1. Zn5S4Se [I-4m2], +2.4% biaxial strain in the (001) plane: PET-OMat-S (machine-learned potential) atomic volume 21 Å3/atom
2. WRuN [P4/nmm], ε_[100] = +1.2%, uniaxial: vdW-DF-cx calculated band gap 0.0 eV
3. CdZnSi2O6 [R3]: MACE-MPA-0 (machine-learned potential) (remark: without LO-TO splitting) top zone-centre optical mode 749 cm-1
4. WSeTe [P6̄m2]: r2SCAN+rVV10 calculated direct band gap 0.620 eV
5. Pt₂Si₃C₃Sn₂ [P3m1], cell parameters taken from Ge₂Si₃C₃Sn₂: optB88-vdW DOS within ~0.2 eV of EF 0.357 states/eV per atom
6. simple cubic Bi [Pm-3m]: r2SCAN+D4 DOS within ~0.2 eV of EF 0.509 states/eV per atom, avg. Fermi velocity vF 17.92 10⁵ m/s
7. Zr5CN4 [C2/m], +2% biaxial strain in the (100) plane: r2SCAN meta-GGA lattice parameter a 10.75 Å, length of lattice vector b 3.331 Å, c-axis length 8.150 Å, density 6.896 g/cm³, mean nearest-neighbor separation 2.293 Å, shortest C–neighbor distance in the first coordination shell 2.274 Å
8. InS [R3m]: HSE06@PBE calculated band gap 1.3 eV [lab value: InS (orthorhombic, Pnnm): band gap 2.11 eV (single crystal, 10 K, optical absorption)]
9. SCl [Aea2]: r2SCAN+D3(BJ) density 2.094 g/cm³, mean nearest-neighbor separation 2.007 Å, lattice parameter a 12.93 Å, length of lattice vector b 6.555 Å, c-axis length 5.055 Å, average distance from the Cl site to its first coordination shell 2.092 Å
10. Na2TaAsO6 [R-3]: r2SCAN meta-GGA atomic volume 11 Å3/atom
11. Cd2STe [P3m1], +3% biaxial strain in the (0001) plane: DFT (PBEsol) lowest Γ-point phonon frequency excluding acoustic modes (imaginary reported as negative) 31.91 cm-1
12. stannite Cu₂ZnSnSe₄: DFT (PBEsol) density 5.729 g/cm³, mean nearest-neighbor separation 2.420 Å, lattice parameter a 5.666 Å, c-axis length 11.32 Å, mean Zn-site bond distance (CN = 4) 2.461 Å [lab value: density 5.67 g/cm³ (stannite, 298 K), a = 5.681, c = 11.34 Å (stannite, 300 K)]